Compound	Symmetry	Theory	Calculated E_gap [eV]	lab value
alarsite (aluminum arsenate)	-	HSE06 hybrid DFT	6.28	-
TeO2 (tellurium dioxide)	Pbcn	HSE06 hybrid DFT	4.20	TeO2 (P41212): band gap 3.58 eV (powder, 295 K, diffuse reflectance)